We ran DFT-HSE06 on Ta substituting for Mg in antifluorite Mg2Ge (space group Fm-3m) (1 in 32) (remark: doubtful: the run may have ended in a false, metastable or unconverged electronic or spin state) and found that its computed largest eigenvalue gap in the neighborhood of the Fermi level is 0.570 eV. In experiments on undoped Mg2Ge (Fm-3m), the band gap is 0.54 eV (polycrystal). We ran r2SCAN+rVV10 on a neutral Co vacancy defect (14-fold site) in Co4 Fe1 Ga3 (space group P4/mmm, No. 123) (32-site supercell, all Δμ = 0 relative to the elemental phases) (remark: doubtful) and found that its formation energy E_f is 1.06 eV.